Computed values

tetragonal Ba₂Mg₂As₂O [I4/mmm] was studied in PBEsol (remark: doubtful: the gap is so narrow that the bands may be inverted), where its electron effective mass equals 0.13 electron masses.

Within LDA, hexagonal graphite (carbon) (under uniaxial strain of -1% in the [11̄00] direction) (remark: without LO-TO splitting) is found to have a highest zone-center phonon of 1651 cm⁻¹. In the lab, unstrained C (graphite, P63/mmc) shows a highest zone-centre phonon of 1587 cm⁻¹ (single crystal, E1u mode, infrared-active).

monoclinic Ga₄N₃P [Pm] (fixed Al₄N₃P cell) was studied in r2SCAN0, where its calculated band gap equals 1.63 eV.

Within PBEsol, tetragonal Ga₄PN₂Sb [P4̄m2] is found to have a formation energy of -0.07 eV per atom.

SrPb2O2I2 [C2/m] was studied in r2SCAN, where its electron effective mass equals 0.53 electron masses.

Within PBEsol, tetragonal YCuGa₅ [P4/mmm] is found to have an elastic constant C33 of 125.1 GPa, an elastic constant C44 of 26.38 GPa, a Poisson's ratio (Hill average) of 0.322, a longitudinal speed of sound in a polycrystal of 4.292 km/s, a transverse speed of sound in a polycrystal of 2.198 km/s and an elastic Debye temperature of 282.3 K.

Within HSE06, cubic W₂VMo [Fm3̄m] (fixed Nb₂VMo cell) is found to have a lowest optical phonon at the zone centre (negative if imaginary) of 150.9 cm⁻¹.

Within r2SCAN, tetragonal VW₃ [P4/mmm] is found to have a formation energy of -0.08 eV per atom.

TaNb3Ni2 [Amm2] (-2.4% biaxial strain in the (100) plane, other dimensions held) was studied in r2SCAN, where its density of states within about 0.2 eV of the Fermi level equals 0.750 states/eV per atom, its energy relative to the unstrained cell equals 24.69 meV/atom and its mean in-plane stress, positive in tension equals -11.29 GPa.

Within mBEEF, ZrIrAgAl [F-43m] is found to have a calculated band gap of 0.00 eV.

Within PBEsol, Ca2ScTaO6 [I4/m] is found to have a formation energy of -3.25 eV per atom.

Within MACE-MPA-0 (machine-learned potential), orthorhombic Hf₂Pd₂LiAg [Amm2] is found to have a volume of 17.5 Å³ per atom.

cubic Sr₂TlTaO₆ [Fm3̄m] was studied in HSEsol, where its calculated band gap equals 4.65 eV.

Within MACE-MPA-0 (machine-learned potential), orthorhombic Sr₄Ir₂Pt₂C₃N [Fmmm] is found to have a shear modulus (Hill average) of 33.44 GPa, a Young's modulus (Hill average) of 89.52 GPa, a highest zone-centre vibration of the computed cell of 877.9 cm⁻¹, a Poisson's ratio (Hill average) of 0.339, a longitudinal speed of sound in a polycrystal of 4.128 km/s and a transverse speed of sound in a polycrystal of 2.039 km/s.

orthorhombic KNa₂ZnH₅ [Immm] was studied in r2SCAN+D4, where its calculated smallest direct gap equals 2.321 eV.

tetragonal MgNbGa₂ [P4/mmm] was studied in r2SCAN, where its resistivity from phonons at 300 K (in the basal plane) equals 27.35 μΩ cm, its resistivity from phonons at 300 K (along c) equals 19.51 μΩ cm, its electron-phonon coupling constant λ equals 0.677 and its electrons' mean free path at 300 K equals 5.138 nm.

monoclinic ordered CaOBr₀.₇₅Cl₀.₂₅ [Cm] was studied in rVV10, where its calculated band gap equals 2.43 eV.

Within PBEsol, TiNb7 [P4/mmm] is found to have a density of states within about 0.2 eV of the Fermi level of 1.623 states/eV per atom.

Within HSE06, tetragonal Ca₄Zr₃O₁₀ [I4/mmm] is found to have a lowest optical phonon at the zone centre (negative if imaginary) of -161.8 cm⁻¹.

MgSc2Zr [P4/mmm] was studied in PET-MAD-S 1.6 (machine-learned potential), where its shear modulus (Hill average) equals 25.39 GPa, its Young's modulus (Hill average) equals 65.43 GPa, its elastic constant C11 equals 98.30 GPa, its elastic constant C12 equals 14.01 GPa, its elastic constant C13 equals 42.13 GPa and its elastic constant C33 equals 70.49 GPa.

monoclinic barium acetylide (BaC₂) [C2/m] (fixed CaC₂ cell) was studied in r2SCAN, where its long-wavelength refractive index (mean over directions) equals 2.306.

Within PET-OMat-S (machine-learned potential), orthorhombic AgNiCu₂ [Pmm2] is found to have a lowest optical phonon at the zone centre (negative if imaginary) of 115.3 cm⁻¹.

Within r2SCAN, tetragonal DyRu₂P₂ [I4/mmm] is found to have a density of states within about 0.2 eV of the Fermi level of 0.547 states/eV per atom, a spin polarisation near the Fermi level of -38.85 % and a largest spin moment on one atom of 4.716 μB.

La2PtSi3 [Imm2] was studied in BLYP (remark: doubtful: it includes the strain energy of another functional's geometry), where its formation energy equals -0.84 eV per atom.

Within PBEsol, α-PbO2-type germania ([010]–[100] shear strain: +3%) is found to have a lowest optical phonon at the zone centre (negative if imaginary) of 187.3 cm⁻¹, a mean electronic relative permittivity of 4.594 and a long-wavelength refractive index (mean over directions) of 2.143. Experimentally, unstrained GeO2 (P42/mnm) has an electronic permittivity of 4.4 (along c). Experimentally, unstrained GeO2 (hexagonal, P3121) has a refractive index of 1.71.

hexagonal K₆AgAuO₂ [P6̄m2] was studied in r2SCAN (remark: without LO-TO splitting), where its highest zone-center phonon equals 394 cm⁻¹.

tetragonal ordered Ba₀.₂₅Sr₀.₂₅Ca₀.₅NiSi [I4mm] was studied in PET-OMat-S (machine-learned potential), where its volume equals 22.1 Å³ per atom.

orthorhombic K₂PtS₂ [Cmc2₁] was studied in N12, where its volume equals 24.5 Å³ per atom. In experiments on K2PtS2 (Immm), the volume is 23.82 Å³/atom (diffraction).

cubic SrPdF₆ [Fm3̄m] was studied in LDA (remark: doubtful), where its hole mass (harmonic mean over directions) equals 5.043 m_e.

tetragonal TiNbMoSi₅ [P4/mmm] was studied in PBEsol, where its lowest optical phonon at the zone centre (negative if imaginary) equals -92.54 cm⁻¹.

Within rSCAN, orthorhombic BeHgCdS₃ [Imm2] is found to have an electron effective mass of 0.18 electron masses.

Within rVV10, orthorhombic Cd₂TiSe₂S₂ [Fmm2] (remark: doubtful: it includes the strain energy of another functional's geometry) is found to have a formation energy of -0.79 eV per atom.